{"compound": "trigonal RhTi₃Se₆", "space_group": "P3̄1m", "system": "(0001)-oriented surface", "method": "r2SCAN", "remark": "on (0001), next to Rh", "kinetic barrier to dissociation of surface-bound H₂ with the r2SCAN meta-GGA [eV]": 0.25, "ETS(H₂ dissociation, r²SCAN) [eV]": -0.15, "r2SCAN final-state (FS) energy of H₂ split into neighbouring adsorbates [eV]": -0.29}
{"compound": "orthorhombic HfCu₆Al₆", "space_group": "Immm", "method": "r2SCAN", "bulk modulus B0 [GPa]": 138}
{"compound": "monoclinic Ca₂YTh₃Sb₆", "space_group": "C2/c", "method": "r2SCAN", "average energy of a set of vacancies [eV]": 2.48}
{"compound": "monoclinic BaZr₄N₆", "space_group": "P2/m", "method": "r2SCAN", "crystal density [g cm⁻³]": 5.71, "formation energy ΔEcp relative to the most competing phases [meV per atom]": -4, "atomisation energy per atom [eV/atom]": 6.58}
{"compound": "orthorhombic sodium cuprate(III)", "space_group": "Cmcm", "system": "(110)-oriented surface", "method": "r2SCAN", "ionization potential (IP) [eV]": 4.71}
{"compound": "tetragonal Li₂BaGeTe₄", "space_group": "I4̄2m", "system": "(211)-oriented surface", "method": "r²SCAN+rVV10", "surface energy σ [J/m2]": 0.46}
{"compound": "orthorhombic Rb₃TaO₄", "space_group": "Pnma", "method": "r2SCAN", "E_form [eV/atom]": -2.42}
{"compound": "hexagonal CsYO₂", "space_group": "P6₃/mmc", "method": "the study of doping limits (r²SCAN, against HSE06's band edges)", "EF − EV at the p-type doping limit [eV]": 0.51, "CBM energy minus n-type Fermi-level pinning energy [eV]": 0.98}
{"compound": "hexagonal boron nitride", "space_group": "P6₃/mmc", "method": "the study of doping limits (r²SCAN+rVV10, against HSE06's band edges)", "EF − EV at the p-type doping limit [eV]": -1.19}
{"compound": "orthorhombic AcInGe", "space_group": "Cmcm", "system": "(041)-oriented surface", "method": "r2SCAN", "work function Φ [eV]": 2.97}
{"compound": "tetragonal Pd₃Cu", "space_group": "I4/mmm", "method": "r2SCAN", "calculated energy gap [eV]": 0.00}
{"compound": "orthorhombic OsAlSb", "space_group": "Cmce", "method": "r²SCAN+rVV10", "modulus of rigidity [GPa]": 55, "Young modulus [GPa]": 145}
{"compound": "rhombohedral thorium nitride fluoride", "space_group": "R3̄m", "method": "r²SCAN+rVV10", "bulk modulus B0 [GPa]": 154}
{"compound": "triclinic K₂Os₂O₉", "space_group": "P1̄", "method": "r2SCAN", "E_form [eV/atom]": -1.33}
{"compound": "hexagonal ordered WSe₁.₅S₀.₅", "space_group": "P6₃/mmc", "method": "HSE06", "calculated energy gap [eV]": 2.02}
{"compound": "Ca2BeN2", "space_group": "I4/mmm", "method": "r2SCAN", "modulus of rigidity [GPa]": 44, "Young modulus [GPa]": 113}
{"compound": "monoclinic HoWO₄Cl", "space_group": "C2/m", "system": "(110)-oriented surface", "method": "r2SCAN", "surface energy σ [J/m2]": 0.51}
{"compound": "hexagonal PrRh₄Hg₂B₂", "space_group": "P6/mmm", "method": "r2SCAN", "mean atomic volume [A^3/atom]": 16.3}
{"compound": "tetragonal RaHgTe₂", "space_group": "I4/mcm", "system": "(112)-oriented surface", "method": "r²SCAN+rVV10", "ionization potential (IP) [eV]": 5.03}
{"compound": "trigonal Ca₂Hf₇O₁₆", "space_group": "P3̄1m", "method": "r2SCAN", "mean atomic volume [A^3/atom]": 12.3, "experimental value": "Ca2Hf7O16 (R-3): volume 12.21 Å³/atom (diffraction)"}
{"compound": "Ca2Al2O5", "space_group": "Pmna", "method": "r2SCAN", "bulk modulus B0 [GPa]": 150}
{"compound": "hexagonal InRe₃N₆", "space_group": "P6₃/mcm", "method": "HSE06", "calculated energy gap [eV]": 0.53}
{"compound": "rhombohedral Sr₃La₂Co₄FeO₁₅", "space_group": "R3m", "system": "neutral O vacancy (VO), in the oxygen-rich limit", "method": "r2SCAN", "E_f [eV]": 1.44}
{"compound": "cubic Sr₂Pa₂O₇", "space_group": "Fd3̄m", "method": "r2SCAN", "modulus of rigidity [GPa]": 58, "Young modulus [GPa]": 147}